Calculations on GaAl2As3 (space group I-4m2) (+2% uniaxial strain along [001], other dimensions held) with HSE06@PBE yield a theoretical band gap of 1.91 eV.
Calculations on rutile MnF2 (space group P42/mnm, #136) with PBE+U (remark: not the ground state) yield a largest spin moment on one atom of 4.509 μB. In experiments on MnF2 (P42/mnm), the ordered moment is 5 μB (rutile, for Mn).
With DFT-PBE, we obtain for Fe2Pd3CuC (space group Fd-3m, #227) a lattice constant a of 11.27 Å.
With DFT-HSE06, we obtain for ordered Sn0.25Ge0.75O2 (space group Immm, #71) a theoretical band gap of 2.65 eV.
With DFT-PBE, we obtain for W7Mo (space group C2/m) (+0.5% biaxial strain in the (001) plane) a longest distance from Mo to its first shell of neighbours of 2.769 Å and a strain normal to the (001) plane of -0.416 %.
Calculations on CsLuC2O6 (space group C2/c, #15) (at p = 20 GPa) with PBE+D3(BJ) yield a volume of 11.3 Å³/atom.
Calculations on PdCoSn2 (space group Pnnm, #58) with MACE-MPA-0 (machine-learned potential) (remark: without LO-TO splitting) yield a highest zone-center phonon frequency of 202 cm-1.
Calculations on RhCo (space group P3m1, #156) (+1.2% isotropic strain within the (0001) plane) with DFT-PBEsol yield a volume of 12.3 Å³/atom.
With DFT-PBEsol, we obtain for ordered GaAs0.75Sb0.25 (space group Cm, #8) a shortest distance from As to its first shell of neighbours of 2.430 Å and a longest distance from As to its first shell of neighbours of 2.493 Å.
Calculations on an atomically thin sheet of InSbSeTe2 (lattice parameters set to BiSbSeTe2 values) with HSEsol yield a theoretical smallest direct gap of 1.156 eV.
With DFT-r2SCAN, we obtain for Ba3TaTi2O9 (space group P4/mmm, #123) (at p = 6 GPa) a change in volume of -3.141 %.
With DFT-PBE, we obtain for NaBaSnBiO6 (space group F-43m) (remark: doubtful) a density of states within about 0.2 eV of the Fermi level of 0.161 states/eV per atom.
With rev-vdW-DF2, we obtain for B2NP (space group P-6m2, #187) a lowest optical phonon at the zone centre (negative if imaginary) of -207.8 cm⁻¹.
With BLYP, we obtain for ordered Hf0.75Ti0.25O2 (space group Amm2, #38) a formation energy of -3.59 eV/atom.
With SevenNet-l3i5 (machine-learned potential), we obtain for Cu4CoNiSn2 (space group Amm2, #38) (uniaxial [001] strain of +2.4%) an energy relative to the unstrained cell of 2.366 meV/atom and a uniaxial stress, positive in tension of 2.259 GPa.
With DFT (LDA), we obtain for KBBF (KBe2BO3F2) (space group R32, #155) (-2.25% biaxial strain parallel to (0001), zero out-of-plane strain) a mean electron effective mass of 0.58 m_e.
Calculations on Cd4SSe2Te (space group Pmm2) with DFT-PBEsol yield a lattice constant a of 4.342 Å, a lattice constant b of 4.344 Å, a lattice constant c of 12.18 Å, a density of 5.544 g/cm³, a mean distance to the nearest neighbour of 2.627 Å and a shortest distance from Se to its first shell of neighbours of 2.638 Å.
Calculations on CrWN2 (space group Pmm2, #25) (uniaxial [010] strain of +2%) with DFT-r2SCAN yield a volume of 9.3 Å³/atom.
With DFT (LDA), we obtain for MgSnO2 (space group P21/m) (on the lattice of CdSnO2) a theoretical band gap of 1.77 eV.
Calculations on La2Y2Si3 (space group P-6m2, #187) (at p = 4.5 GPa) with DFT-r2SCAN yield a lattice constant a of 4.681 Å, a lattice constant c of 10.82 Å, a density of 4.366 g/cm³, a mean distance to the nearest neighbour of 2.722 Å, a shortest distance from Y to its first shell of neighbours of 2.703 Å and a longest distance from Y to its first shell of neighbours of 2.962 Å.
With DFT-PBE, we obtain for PbFCl-type BaFCl a volume of 23.9 Å³/atom. Measurements on it find a volume of 23.25 Å³/atom (diffraction).
With PET-OMAD-S (machine-learned potential), we obtain for AuSn3 (space group Fm-3m, #225) a lowest optical phonon at the zone centre (negative if imaginary) of 47.53 cm⁻¹.
With DFT-PBEsol, we obtain for ordered Mg0.375Zn0.625S0.5Se0.5 (space group Pm, #6) (+1.5% [010] uniaxial strain, lateral dimensions fixed) a theoretical band gap of 1.78 eV.
Calculations on BaTiO3 (space group Pm, #6) (+1.5% biaxial strain parallel to (001), zero out-of-plane strain) with GW (G0W0@PBE) yield a theoretical smallest direct gap of 3.638 eV. Measurements on unstrained BaTiO3 (tetragonal, P4mm) find a smallest direct gap of 3.05 eV (single crystal, 298 K, from k^2 extrapolation, optical absorption edge).